First-principles data

Calculations on KLi2RbSe2 (P4mm) with HSE06 hybrid DFT yield a computed band gap of 3.39 eV.
Calculations on Rb2CsKAg4S4 (C2/m) (+2% biaxial strain in the (100) plane) with evGW0@r²SCAN yield a computed band gap of 1.30 eV.
With HSE06 hybrid DFT, we obtain for InNaSe2 (I-42d) a computed band gap of 2.38 eV.
Calculations on Br6CdInRb (P312) (on the lattice of RbCdInCl6) with HSE06 hybrid DFT yield a computed band gap of 4.00 eV.
With DFT (PBEsol), we obtain for GeO8Zr3 (P-43m) a computed band gap of 4.05 eV.
Calculations on Ba3GeO5 (P-43m) with r2SCAN meta-GGA yield a computed band gap of 2.91 eV.
Calculations on BeCd2S4Zn (R3m) (+1.2% uniaxial strain along [11-20]) with DD-RSH-CAM yield a computed band gap of 3.11 eV.
Calculations on IrRhScSi2 (I-4m2) with HSE06 hybrid DFT yield a computed band gap of 0.00 eV.
Calculations on MgIrAgIn (F-43m) with MS-B86bl yield a computed band gap of 0.00 eV.
Calculations on NaLiTa2S4 (P-3m1) (-0.5% biaxial strain in the (0001) plane) with HSE06 hybrid DFT yield a computed band gap of 1.06 eV.
With DFT (PBEsol), we obtain for Al2BGaN4 (R3m) a computed band gap of 2.55 eV.
With PBE0, we obtain for MgO4Zn3 (P3m1) (+2.25% uniaxial strain along [0001]) a computed band gap of 3.56 eV. Experimentally, Mg0.25Zn0.75O (alloy, wurtzite, P63mc) has a band gap of 3.8 eV (film, 300 K, optical absorption).
Calculations on B2NP (P3m1) (+3% biaxial strain in the (10-10) plane) with HSEsol yield a computed band gap of 0.79 eV.
With DFT-LDA, we obtain for Cu6ZnAl (P-6m2) a computed band gap of 0.00 eV.
Calculations on AuIn2Pd3 (Amm2) (on the lattice of AuAg3In2) with DFT (PBEsol) yield a computed band gap of 0.00 eV.
Calculations on Al5Cu (P-3m1) with r2SCAN meta-GGA yield a computed band gap of 0.00 eV.
With HSEsol, we obtain for MgSrZn2 (Amm2) a computed band gap of 0.00 eV.
With PBEsol+D3(BJ), we obtain for In5PSb4 (I-4) a computed band gap of 0.00 eV.
Calculations on HfO4Sn (Cmmm) with GW (G0W0 from HSE06) yield a computed band gap of 4.70 eV.
With mBEEF, we obtain for AgAuSn8 (C222) a computed band gap of 0.00 eV.
Calculations on As2PbS4 (R-3m) with sX-LDA yield a computed band gap of 1.06 eV.
With DFT (PBEsol), we obtain for Au3Ag2In (P-6m2) (+1.5% shear strain between [11-20] and [0001]) a computed band gap of 0.00 eV.
Calculations on MgS2Te2Zn3 (Pm) with HSE06 hybrid DFT yield a computed band gap of 1.67 eV.
Calculations on MgO2Zn (Pmn2_1) (+1.6% biaxial strain in the (001) plane, other dimensions held) with DFT-LDA yield a computed band gap of 1.73 eV. Experimentally, Mg0.5Zn0.5O (alloy) has a band gap of 4.5 eV (film, metastable solid solution).
Calculations on AlGeNi2 (P4/mmm) with WC yield a computed band gap of 0.00 eV.
Calculations on Al3PdSr (I4mm) (+2.25% shear strain between [001] and [110]) with HSE06 hybrid DFT yield a computed band gap of 0.00 eV.
Calculations on Al3Co2Ni (P4/mmm) (on the lattice of Co2PtAl3) with TPSS yield a computed band gap of 0.00 eV.
Calculations on AlCuSe2 (P4_2/m) (+0.75% biaxial strain in the (001) plane) with HSE06 hybrid DFT yield a computed band gap of 3.79 eV. Experiment gives unstrained AlCuSe2 (chalcopyrite, I-42d) a band gap of 2.65 eV (110 K).
Calculations on CaCu2Se4Si (I-42m) (on the lattice of CaCu2SiS4) with HSEsol yield a computed band gap of 2.12 eV.
Calculations on Hg2Mg3SSe4 (R3m) with r²SCAN+SOC yield a computed band gap of 0.48 eV.
With HSE06 hybrid DFT, we obtain for BrCl5CsSiTl (Imm2) a computed band gap of 4.20 eV.
Calculations on GeSi3 (Cc) (-1.5% uniaxial strain along [100]) with GFN1-xTB (tight binding) yield a computed band gap of 0.00 eV.